Calculated properties

Within vdW-DF, PdCuNiSn (space group F-43m) (at 7.5 GPa) is found to have a volume of 15.0 A^3/atom.

Within PET-OMAD-S (machine-learned potential), ordered In0.125Ga0.75Al0.125N (space group Cm) (+1.5% uniaxial strain along [100]) is found to have a volume of 11.8 A^3/atom.

Within PET-OMAD-S (machine-learned potential), TiW (space group Cmmm) is found to have a volume of 15.6 A^3/atom.

InAlPSb (space group R3m) was studied in r²SCAN+D3(BJ), where its volume equals 27.1 A^3/atom.

Within LAK, cubic GeTe (space group Fm-3m) is found to have a volume of 28.5 A^3/atom. In the lab, it shows a volume of 26.81 Å³/atom (diffraction).

Within revPBE, Al2Ni (space group P-3m1) is found to have a volume of 14.0 A^3/atom.

Within MACE-MPA-0 (machine-learned potential), 24R-silicon carbide (space group R3m) is found to have a volume of 10.6 A^3/atom. In experiments on it, the volume is 10.37 Å³/atom (24-layer polytype, diffraction).

FeIr2Ni4Ge (space group P4/mmm) was studied in DFT (PBE), where its volume equals 12.4 A^3/atom.

ZrWTe8 (space group P422) (+1.6% uniaxial strain along [110]) was studied in DFT (PBEsol), where its volume equals 29.1 A^3/atom.

Within DFT-LDA, chromium(II) bromide (CrBr2) (space group P42/mnm) (at 3 GPa) is found to have a volume of 22.7 A^3/atom.

TiTaSiGe (space group Pmmm) (-2% uniaxial strain along [100]) was studied in DFT (PBE), where its volume equals 15.9 A^3/atom.

Within MACE-MPA-0 (machine-learned potential), Sn2ZrTiO6 (space group P4/mmm) is found to have a volume of 13.6 A^3/atom.

TiSi3C4 (space group P3m1) (at 3 GPa) was studied in DFT (PBEsol), where its volume equals 10.8 A^3/atom.

Within PBE+D3, silver bismuth sulfide (AgBiS2) (space group R-3m) is found to have a volume of 22.0 A^3/atom. Experiment gives AgBiS2 (P-3m1) a volume of 22.79 Å³/atom (diffraction).

Al3PAs2 (space group P3m1) was studied in DFT (PBEsol), where its volume equals 22.0 A^3/atom.

Ti2P4S (space group P-6m2) was studied in PET-MAD-S 1.6 (machine-learned potential), where its volume equals 21.9 A^3/atom.

Within r2SCAN meta-GGA, PbCl2-type calcium fluoride (-3% uniaxial strain along [010]) is found to have a volume of 12.2 A^3/atom. In the lab, unstrained CaF2 (Fm-3m) shows a volume of 13.59 Å³/atom (diffraction).

Within PET-OMAD-S (machine-learned potential), ordered Zn0.5Hg0.5Te (space group R3m) (-1% biaxial strain in the (0001) plane) is found to have a volume of 30.9 A^3/atom.

Within rigid-ion Morse (force field), Ge3SiO8 (space group C2/m) (+1.5% uniaxial strain along [100]) is found to have a volume of 9.2 A^3/atom.

Within DFT (PBE), InGa2PAs2 (space group P3m1) is found to have a volume of 24.7 A^3/atom.

ordered Ba0.5Sr0.5HfO3 (space group P4/mmm) (+1% uniaxial strain along [110]) was studied in DFT (PBE) (remark: doubtful: the cells may differ in a second way, such as a distortion that only some of them made, so their differences needn't come from the stated change), where its volume equals 14.6 A^3/atom.

chromium nitride (CrN) (space group P63/mmc) was studied in rSCAN, where its volume equals 8.0 A^3/atom. Experimentally, CrN (Fm-3m) has a volume of 8.92 Å³/atom (diffraction).

ordered Cd0.5Zn0.5S (space group R3m) (-2% biaxial strain in the (0001) plane) was studied in Stillinger-Weber (force field), where its volume equals 21.6 A^3/atom.

WC-type niobium nitride (+2% biaxial strain in the (0001) plane) was studied in optB88-vdW, where its volume equals 11.4 A^3/atom. In the lab, unstrained NbN (P-6m2) shows a volume of 10.44 Å³/atom (diffraction).